Computed values

Crystal; Symmetry; Theory; Volume [Å³/atom]; experimental value
zinc-blende ZnS; F-43m; optB86b-vdW; 20; volume = 19.84 Å³/atom (diffraction)
cubic Au2HfAl; Fm-3m, #225; DFT-r2SCAN; 18; -